ZrHf₃O₈ (P4̄2m, #111), +1.6% biaxial strain parallel to (001) / CHGNet 0.3.0 (machine-learned potential) / average volume per atom 11.7 A^3/atom
TiV4Mo (F-43m) / DFT (PBEsol) / average volume per atom 14.0 A^3/atom
TaGe2Sb (R3m), +1% biaxial strain in the (0001) plane / DFT (r2SCAN) / average volume per atom 21.1 A^3/atom
BaCs₂Si₄ (Ima2, #46) / r2SCAN+D4 / average volume per atom 35.1 A^3/atom
rhombohedral antimony (R3̄m, #166), -1% biaxial strain parallel to (0001) / PBE+D3(BJ) / average volume per atom 29.5 A^3/atom; vs experiment: unstrained Sb (R-3m): volume 29.96 Å³/atom (4 K, diffraction)
FeTaO₄ (iron(III) tantalate) (C2/m, #12) / PET-OMat-S (machine-learned potential) / average volume per atom 13.2 A^3/atom
GeSi₂N₄ (P2₁/m, #11), +2% biaxial strain parallel to (001) / GFN1-xTB (tight binding) / average volume per atom 12.1 A^3/atom
ZnBeSeTe (R3m, #160) / PET-OMat-S (machine-learned potential) / average volume per atom 23.4 A^3/atom